Simulation summary

[r2SCAN] AlSb in P63/mmc: atomic volume = 23.4 Å^3/atom; vs experiment: AlSb (F-43m): volume 28.86 Å³/atom (diffraction)
[r2SCAN] RuCo2GeSi2 in P4mm: atomic volume = 11.7 Å^3/atom
[HSE06] Pb4ZnS5 in R-3m: atomic volume = 24.3 Å^3/atom
[PET-OMat-S (machine-learned potential)] Ga3AlN2As2 in Cm: atomic volume = 17.0 Å^3/atom
[PBEsol] K2MgZn2Se4 in C2/m: atomic volume = 24.5 Å^3/atom
[r2SCAN] chalcopyrite CuInS2 in I-42d, -2% biaxial strain in the (100) plane: atomic volume = 20.9 Å^3/atom; vs experiment: unstrained CuInS2 (I-42d): volume 21.20 Å³/atom (diffraction)
[PBEsol] orthorhombic CsPbBr3, +1.6% [001] uniaxial strain: atomic volume = 37.0 Å^3/atom; vs experiment: unstrained CsPbBr3 (Pnma): volume 39.66 Å³/atom (293 K, diffraction)
[r²SCAN+D3(BJ)] SO2 in Aea2 (remark: doubtful: two programs disagree under rVV10): atomic volume = 17.4 Å^3/atom; vs experiment: volume 18.45 Å³/atom (143 K, diffraction)
[r²SCAN+D4+SOC] Au4Zn in I4/mmm: atomic volume = 16.4 Å^3/atom
[optB88-vdW] GaAl3N2P2 in P3m1: atomic volume = 16.0 Å^3/atom
[HSE06] NiAs-type NbS, -1% [1-100] uniaxial strain: atomic volume = 15.2 Å^3/atom; vs experiment: unstrained NbS (P63/mmc): volume 15.42 Å³/atom (diffraction)
[r²SCAN+D4] BaAl2Te4 in Cccm: atomic volume = 35.5 Å^3/atom; vs experiment: BaAl2Te4 (P4/nbm): volume 34.77 Å³/atom (diffraction)